ScInN2 in Pmn21, +2.4% uniaxial strain along [001]; r²SCAN; mean electron effective mass: 0.34 electron masses
In2AlP2As in Imm2; GGA-PBEsol; hole mass (harmonic mean over directions): 0.172 m_e
hexagonal perovskite RbNiCl3, (0001)-plane biaxial strain: -2.25%; B3LYP; net magnetic moment: 0.40 μB per atom
Nb2 O10 Ta1 V1 in Pm, uniaxial [010] strain of +2%; r²SCAN; theoretical band gap: 1.71 eV
Au10 Bi1 In1 in C2, (100)-plane biaxial strain: -1.5%; GGA-PBE; density of states within about 0.4 eV of the Fermi level: 0.289 states/eV per atom; energy relative to the unstrained cell: 4.245 meV/atom; mean in-plane stress, positive in tension: -2.446 GPa
O6 Ru1 Sr2 Ta1 in P4/mmm; MACE-MPA-0 (machine-learned potential); shear modulus (Hill average): 65.83 GPa; Young's modulus (Hill average): 173.6 GPa; elastic constant C11: 285.0 GPa; elastic constant C12: 108.8 GPa; elastic constant C13: 106.9 GPa; elastic constant C33: 226.6 GPa
In6Ga2Se5S3 in P3m1, +3% uniaxial strain along [1-100]; HSE06@PBE; theoretical smallest direct gap: 0.850 eV
Ag2 Ge1 Pb1 Se4 in I-4; GGA-PBEsol; mean electron effective mass: 0.40 electron masses
NiPO3 in R3m; GGA-PBEsol; volume: 11.4 Å³ per atom
Mo2 S1 Se3, free-standing 2D crystal; GFN1-xTB (tight binding); theoretical smallest direct gap: 1.339 eV
NaFeP3O9 in P-6c2; r²SCAN; largest spin moment on one atom: 3.700 μB
TiVSi2 in Pmmm; r²SCAN; volume: 13.6 Å³ per atom
Mo2 N5 Si2 V1 in R3m, uniaxial [0001] strain of +0.75%; GGA-PBEsol; theoretical band gap: 0.00 eV
Al2 Ni1 Rh1 in P4/mmm, (001)-plane biaxial strain: -3.6%; GGA-PBE; density of states within about 0.2 eV of the Fermi level: 0.346 states/eV per atom; mean Fermi velocity: 5.608 10⁵ m/s; energy relative to the unstrained cell: 16.84 meV/atom; mean in-plane stress, positive in tension: -5.829 GPa
As1 Be2 Na2 Sb1 in P-6m2; GGA-PBEsol (remark: doubtful); static dielectric constant: 13.9
Co1 Mn1 Pd1 Pt5 in Pmm2; LAK; theoretical band gap: 0.00 eV
Al2 In1 N4 Sc1 in Aem2; GGA-PBEsol; energy relative to the I-4 order: 3.757 meV/atom; hole mass (harmonic mean over directions): 1.205 m_e
Al5B2P7 in Imm2; PET-OMat-S+D3(BJ) (machine-learned potential); elastic Debye temperature: 618.6 K
Cd4 S1 Se1 Te2 in Pmm2; rVV10; formation energy: -0.37 eV per atom
Ag1 Bi1 In2 in P4/mmm; PET-OMat-S (machine-learned potential); formation energy: 0.06 eV per atom
Cl3 Si1 in C2/m; HSE06@PBE; theoretical smallest direct gap: 6.211 eV
Ir3 O8 Ti1 in P2/m; r²SCAN (remark: doubtful: it includes the strain energy of another functional's geometry); formation energy: -1.50 eV per atom
Al1 Ga1 O6 Sc2 in R3, (0001)-plane biaxial strain: -1.2%; HSE; theoretical band gap: 6.82 eV
N8 Sn3 Zr3 in R3; MACE-MPA-0 (machine-learned potential); formation energy: -0.50 eV per atom
Mn6 Sn6 Y1 in P6/mmm, cell parameters taken from ZrMn6Sn6; GGA-PBEsol; largest spin moment on one atom: 2.193 μB [observed: unstrained Mn6 Sn6 Y1 (P6/mmm): ordered moment = 2.26 μB (single crystal, for Mn, 3 K, saturation magnetization per Mn)]
Cd1 Ge1 N1 Sb1 in P3m1; GGA-PBEsol; bulk modulus: 62 GPa
Ga2Al2N3As in P3m1, on the lattice of Ga2Al2N3P; SCAN; density of states within about 0.2 eV of the Fermi level: 0.130 states/eV per atom
InGaAlP3 in Pmm2; PET-OMat-S (machine-learned potential); shear modulus (Hill average): 40.82 GPa; Young's modulus (Hill average): 103.0 GPa; Poisson's ratio (Hill average): 0.261; Vickers hardness (empirical estimate): 6.163 GPa; longitudinal speed of sound in a polycrystal: 5.821 km/s; transverse speed of sound in a polycrystal: 3.309 km/s
Co1 Fe4 Mn1 in Pm; PET-OMat-S (machine-learned potential); volume: 11.3 Å³ per atom
Sn1 Ti3 in Pm-3m; GGA-PBEsol; lowest optical phonon at the zone centre (negative if imaginary): 153.2 cm⁻¹
Al1 N1, uniaxial [11-20] strain of +1.2%; MEAM (force field); energy relative to the unstrained cell: 0.754 meV/atom; uniaxial stress, positive in tension: 1.616 GPa
thortveitite-type In2Ge2O7, uniaxial [001] strain of +1%; PET-OMat-S (machine-learned potential); lowest optical phonon at the zone centre (negative if imaginary): -34.21 cm⁻¹